Simulation summary

compound, space group, system, method, atomic volume [Å^3/atom], observed
Ta5Mo3, "Im-3m, No. 229", -, r2SCAN-L, 17.2, -
ZrVSb, "I4/mmm, No. 139", -, r2SCAN, 19.5, -
In4AsBi3, "P-43m, No. 215", -, optB88-vdW, 37.9, -
MgTiIrAl, "F-43m, No. 216", -, PET-OMAD-S (machine-learned potential), 15.0, -
NaLiMgSe2, "P3m1, No. 156", -, r2SCAN, 22.2, -
BeZnS2, P-4m2, at 3 GPa, PBEsol+D3(BJ), 15.7, -
Al4Se3S3, "Cm, No. 8", uniaxially strained by -0.5% along [001], HSE06+D3(BJ), 20.2, -
CsKCd2Cl4Br2, "I4/mmm, No. 139", -, PBEsol, 29.3, -
Zr2CdC, "P63/mmc, No. 194", -, SevenNet-0 (machine-learned potential), 18.5, -
Ga2BiSbO8, "Cmmm, No. 65", -, PBEsol, 11.3, -
ramsdellite-type titanium dioxide, -, at a pressure of 10 GPa, LDA, 9.7, TiO2 (Pnma) at ambient pressure: volume = 11.43 Å³/atom (diffraction)
Sc2TaNbO8, "P-1, No. 2", -, r2SCAN, 11.9, -